DFT results

r2SCAN + spin-orbit coupling run on GaGeSe (space group R-3m) finished: valence split off energy = 0.24 eV, valence spin splitting = 0.00 meV, valence spin splitting coefficient α = 0.00 eV Å, conduction spin splitting = 0.00 meV, conduction spin splitting coefficient α = 0.00 eV Å
r2SCAN+rVV10 run on Y3P2Te (space group P63/mmc) finished: bulk modulus = 84 GPa
DFT-r2SCAN run on Hf2Fe3Ir (space group P63/mmc) finished: colour CIELAB (L*) = 81, colour CIELAB (a*) = 1, colour CIELAB (b*) = 1, colour CIELAB (C*) = 1
DFT-r2SCAN run on Mg8RuSn2 (space group Immm) finished: energy of formation = -0.1 eV/atom
DFT-r2SCAN run on TiNi (space group P31m) finished: log moment slope with log volume = 0.78, hydrostatic bulk modulus = 162 GPa; vs observed: TiNi (phase not stated): bulk modulus = 140 GPa
DFT-r2SCAN run on V6W5Cr (space group Immm) finished: mean Bader charge (V) = 0.70 e, mean Bader charge (W) = -0.84 e, mean Bader charge (Cr) = -0.02 e
r2SCAN shifted to the HSE06 gap run on RbNa2B6O10Br (space group Pnma) finished: refractive index at long wavelengths = 1.57, electronic permittivity = 2.48, refractive index at 589 nm = 1.59, birefringence at long wavelengths = 0.012, birefringence at 589 nm = 0.012, Abbe number = 62
DFT-r2SCAN run on BaPt2SnSb (space group P4/nmm) finished: nearest neighbours (Pt–Sb) = 2.71 Å, nearest neighbours (Pt–Sn) = 2.72 Å, nearest neighbours (Ba–Pt) = 3.55 Å
r2SCAN+rVV10 run on Y6As2Te3S (space group C2/m) finished: resistivity times mean free path along worst axis = 53.2 ×10⁻¹⁶ Ω m²
DFT-r2SCAN run on KTiIO6 (space group P312) finished: nearest neighbours (I–O) = 1.89 Å, nearest neighbours (Ti–O) = 1.97 Å, nearest neighbours (K–O) = 2.75 Å
r2SCAN+rVV10 run on Rb2Nb2P2S11 (space group P21/m) finished: energy of formation = -0.9 eV/atom
DFT-r2SCAN run on Cr4Rh2Ir3 (space group C2/m) finished: net moment = 0.0 μB/atom
GW (G0W0 from r2SCAN) run on BaSiN2 (space group Cmce) finished: calculated least direct gap = 4.76 eV, quasiparticle weight at valence top = 0.78, quasiparticle weight at conduction bottom = 0.83, calculated band gap with spin-orbit coupling = 4.62 eV, calculated least direct gap with spin-orbit coupling = 4.76 eV; vs observed: band gap = 4.1 eV (powder, diffuse reflectance)
DFT-r2SCAN run on Sr2Zn2Sn3 (space group Cmcm) finished: reflectance (450 nm) = 56 %, reflectance (550 nm) = 59 %, reflectance (633 nm) = 58 %, reflectance (650 nm) = 58 %
r2SCAN+rVV10 run on RbAgH2Cl4 (space group I222) finished: mean electron mass = 0.48 m_e
DFT-r2SCAN run on BaCa2LaIn4 (space group R-3m) finished: mean Bader charge (Ba) = 1.05 e, mean Bader charge (Ca) = 1.33 e, mean Bader charge (La) = 1.23 e, mean Bader charge (In) = -1.23 e
DFT-r2SCAN run on IrZnGe2 (space group Cmcm), Ir-193 Moessbauer spectrometry finished: isomer shift against Ir metal (Ir) = 0.09 mm/s
DFT-r2SCAN run on YSc2In (space group Immm) finished: interband ε2 (3 eV) = 11, interband ε2 (5 eV) = 5.6
DFT-r2SCAN run on LaPd2Cu (space group Pnma) finished: interband ε2 (3 eV) = 15, interband ε2 (5 eV) = 8.2
DFT-r2SCAN run on DyFe6Ge6 (space group Cmcm) finished: electrons per atom (filled shells, Ge 4p) = 2.9, band centre from the Fermi level (filled shells, Ge 4p) = -4.09 eV
r2SCAN+rVV10 shifted to the HSE06 gap run on Rb4Re6S13 (space group C2/c) finished: calculated onset above band gap = 0.20 eV, onset of direct absorption at 10 per μm = 2.87 eV, direct absorption at 589 nm = 0.00 per μm, efficiency of an ideal solar cell 0.5 μm thick by direct absorption = 13.7 %
r2SCAN+rVV10 run on AgTe2S (space group Cm) finished: bulk modulus = 38 GPa
r2SCAN+rVV10 run on CsCmSe2 (space group R-3m) finished: distance to the next valence band of its spin = 0.02 eV
DFT-r2SCAN run on BaAuIn6 (space group P4/mmm) finished: mean Bader basin volume (Ba) = 29.8 Å³, mean Bader basin volume (Au) = 26.9 Å³, mean Bader basin volume (In) = 27.2 Å³